First-principles data

* ErPt3 in Pm-3m: rev-vdW-DF2 formation energy per atom -1.09 eV/atom; vs expt.: formation enthalpy -370 kJ/mol (give or take 0.019, by direct synthesis calorimetry)
* eitelite Na$_{2}$Mg(CO$_{3}$)$_{2}$: r2SCAN+rVV10 unit-cell parameter a 4.913 Å, lattice parameter c 16.115 Å; vs expt.: a = 4.938, c = 16.388 Å (298 K, synchrotron powder XRD)
* hexagonal gallium nitride: r2SCAN+D4 (remark: the highest of several in any direction) LO phonon frequency at Γ 747 cm⁻¹; vs expt.: zone-centre LO phonon 743 cm⁻¹ (wurtzite, E1)
* NaAsS$_{2}$ in P2$_{1}$/c, monoclinic: SCAN mean atomic volume 23.2 Å^3/atom; vs expt.: volume 23.00 Å³/atom (diffraction)
* SiS2-type beryllium chloride: vdW-DF3-opt2 unit-cell parameter a 5.105 Å, unit-cell parameter b 9.630 Å, lattice parameter c 5.208 Å; vs expt.: a = 5.285, b = 9.807, c = 5.227 Å (diffraction, on the paper's own axes)
* spinel cobalt chromite in Fd-3m, cubic, on the r2SCAN+rVV10 structure: HSE06 (remark: on the structure from r²SCAN+rVV10, of the electrons alone, at long wavelengths) refractive index (RI) 2.18, Δn 0.000
* CeRh$_{3}$ in Pm-3m, cubic: PBE formation energy per atom -0.61 eV/atom
* orthorhombic copper monotelluride: PBE formation energy per atom -0.06 eV/atom; vs expt.: formation enthalpy -23.19 kJ/mol (powder, 298 K, high-speed emf)